First-principles data

PBE gives MnP-type NiSi (Pnma) (-1.5% biaxial strain in the (100) plane, other dimensions held) a mean nearest-neighbour distance of 2.274 Å, a minimum first-shell coordination distance d$_{min}$ of Ni of 2.274 Å and a d$_{max}$ from Ni to its first coordination shell of 2.689 Å.
MACE-MPA-0 (machine-learned potential) gives ordered Sc$_{0.5}$Ga$_{0.5}$N (R-3m) a shear modulus (VRH average) of 93.85 GPa, a Young's modulus (Voigt–Reuss–Hill average) of 242.6 GPa, an elastic tensor component C$_{11}$ of 379.3 GPa, an elastic tensor component C$_{12}$ of 140.7 GPa, an elastic tensor component C$_{13}$ of 84.87 GPa and an elastic tensor component C$_{33}$ of 378.0 GPa.
PBEsol predicts that L12 LaSn$_{3}$ (Pm-3m) (remark: doubtful) has an average DOS within approximately ±0.2 eV of the Fermi level of 0.623 states/eV per atom and a mean Fermi speed of 5.904 10⁵ m/s.
PBE predicts that Ag$_{3}$Co (P-6m2) (+1% biaxial strain in the (0001) plane) has an average DOS within approximately ±0.2 eV of the Fermi level of 0.729 states/eV per atom, a mean Fermi speed of 4.452 10⁵ m/s, a DOS spin polarization near E$_{F}$ of -58.19 %, a highest spin magnetic moment among all atomic sites of 1.865 μB and an average of the two in-plane principal stresses (tension taken as positive) of 1.787 GPa.
r2SCAN predicts that zinc-blende CdS has a ΔE relative to the WZ phase of 2.57 meV atom⁻¹.
SCAN predicts that CuRuTaTi (P4mm) has a calculated E$_{gap}$ of 0.0 eV.
LDA predicts that CoNi$_{6}$Pt (P4/mmm) has a magnetic moment of 0.7 μB/atom.
PBE predicts that O$_{6}$Pb$_{2}$SnZr (Pmm2) (-1% biaxial strain in the (001) plane) has a V/N of 14 Å³/atom.
PBE gives BiS$_{3}$Sb (P3m1) (remark: doubtful: it includes the strain energy of another functional's geometry) an E$_{form}$ of -0.3 eV/atom.
PBEsol predicts that LaIrGe (I41md) (on the lattice of LaAlGe) has an average DOS within approximately ±0.2 eV of the Fermi level of 0.676 states/eV per atom, a shear modulus (VRH average) of 20.22 GPa, a Young's modulus (Voigt–Reuss–Hill average) of 56.80 GPa, an elastic tensor component C$_{11}$ of 127.7 GPa, an elastic tensor component C$_{12}$ of 63.29 GPa and an elastic tensor component C$_{13}$ of 96.68 GPa.
PBEsol predicts that γ-CuTi (at 4 GPa) has an average DOS within approximately ±0.2 eV of the Fermi level of 0.600 states/eV per atom and a mean Fermi speed of 3.819 10⁵ m/s.
As measured, Ni2P (P-62m) has a volume of 11.17 Å³/atom (diffraction). PW91 gives Ni$_{2}$P (P-62m) a V/N of 11 Å³/atom.
LDA gives CoIr (R-3m) an average DOS within approximately ±0.4 eV of the Fermi level of 1.282 states/eV per atom and a highest spin magnetic moment among all atomic sites of 1.303 μB.
PBEsol gives O$_{4}$TaV (I-4m2) (-2% biaxial strain in the (110) plane) a lattice parameter along the a axis of 3.877 Å, a lattice parameter c of 9.463 Å, a crystal density of 6.915 g/cc, a mean nearest-neighbour distance of 1.970 Å, a minimum first-shell coordination distance d$_{min}$ of V of 1.974 Å and a d$_{max}$ from V to its first coordination shell of 2.038 Å.
PET-OMat-S (machine-learned potential) predicts that CoNiSn (P3m1) has a shear modulus (VRH average) of 30.18 GPa, a Young's modulus (Voigt–Reuss–Hill average) of 84.75 GPa, an elastic tensor component C$_{11}$ of 236.9 GPa, an elastic tensor component C$_{12}$ of 142.8 GPa, an elastic tensor component C$_{13}$ of 69.31 GPa and an elastic tensor component C$_{33}$ of 288.6 GPa.
PBE+U gives FeMn$_{6}$O$_{12}$Sb (Cm) a lattice parameter along the a axis of 10.71 Å, a unit cell dimension b of 7.606 Å, a lattice parameter c of 7.555 Å and a β (conventional cell) of 134.1 deg.
PBEsol predicts that VSiO4 (I41md) (remark: doubtful) has a hole effective mass (harmonic mean over directions) of 6.742 m0 and a highest spin magnetic moment among all atomic sites of 0.761 μB.
In experiments on CSi (F-43m), the bulk modulus is 228 GPa (zinc-blende (B3, 3C), powder, 300 K, in situ synchrotron XRD). PBE predicts that 3C-CSi has a K$_{0}$ of 213 GPa.
PBEsol gives Al2AsSb (P3m1) (remark: doubtful: the gap is so narrow that the bands may be inverted) a hole effective mass (harmonic mean over directions) of 0.222 m0.
In the lab, Br5CoCs3 (I4/mcm) shows a = 9.62, c = 15.16 Å (tetragonal). PBE gives Br$_{5}$CoCs$_{3}$ (I4/mcm) a lattice parameter along the a axis of 9.891 Å, a lattice parameter c of 15.30 Å, a crystal density of 3.804 g/cc, a mean nearest-neighbour distance of 2.981 Å, a minimum first-shell coordination distance d$_{min}$ of Co of 2.400 Å and a d$_{max}$ from Co to its first coordination shell of 2.400 Å.
PBEsol gives Mg$_{4}$O$_{7}$Zn$_{3}$ (R3m) (+1% biaxial strain in the (0001) plane) a strain energy per atom of 1.933 meV atom⁻¹ and an average of the two in-plane principal stresses (tension taken as positive) of 3.494 GPa.
PET-OMat-S (machine-learned potential) gives Co$_{2}$NbRu (Pmm2) (+1% uniaxial strain along [100]) a V/N of 13 Å³/atom.
AM05 predicts that tetragonal GeScInSe₄ (I4̄m2) (-3% strain applied along the [001] axis) has an average DOS within approximately ±0.2 eV of the Fermi level of 0.192 states/eV per atom.
PBEsol predicts that TaNbO5 (Pmc21) (-3% uniaxial strain along [100]) has a hole effective mass (harmonic mean over directions) of 1.643 m0, a strain energy per atom of 11.48 meV atom⁻¹ and a uniaxial stress (tension positive) of -9.203 GPa.
PBE gives ordered In$_{0.5}$Ga$_{0.5}$N (P3m1) an elastic tensor component C$_{33}$ of 283.6 GPa, an elastic tensor component C$_{44}$ of 59.18 GPa, a Poisson's ratio ν$_{H}$ in the Hill approximation of 0.286, a hardness (Vickers, empirical estimate) of 10.51 GPa, a polycrystalline longitudinal sound velocity of 6.038 km s⁻¹ and a transverse elastic wave velocity in the polycrystal of 3.304 km s⁻¹.
PET-OMAD-S (machine-learned potential) gives IMg$_{2}$P (P3m1) (remark: without LO-TO splitting) a highest-frequency Γ mode without LO–TO splitting of 401 cm⁻¹.
When Al3Ta (I4/mmm) is measured, the volume is 15.75 Å³/atom (293 K, diffraction). BLYP gives Al$_{3}$Ta (Imm2) a V/N of 17 Å³/atom.
PBE+D3(BJ) gives Ga$_{4}$N$_{3}$P (Imm2) a V/N of 14 Å³/atom.
MS2 gives I$_{3}$P$_{3}$Ti$_{2}$ (Pm) (on the lattice of Hf2P3I3) (remark: doubtful) an average DOS within approximately ±0.2 eV of the Fermi level of 0.307 states/eV per atom.
MACE-MPA-0 (machine-learned potential) predicts that NiTi$_{2}$Zn (P4/mmm) has an elastic tensor component C$_{44}$ of 44.92 GPa, a Poisson's ratio ν$_{H}$ in the Hill approximation of 0.378, a polycrystalline longitudinal sound velocity of 5.193 km s⁻¹, a transverse elastic wave velocity in the polycrystal of 2.299 km s⁻¹ and a Debye characteristic temperature from elastic data of 316.4 K.
PBE gives Ba2TiSnO6 (Fm-3m) a V/N of 14 Å³/atom.
PET-OMat-S (machine-learned potential) predicts that NaRu$_{3}$Si$_{2}$ (P6/mmm) has a lowest zone-center optical phonon frequency (negative if imaginary) of -111.4 cm⁻¹.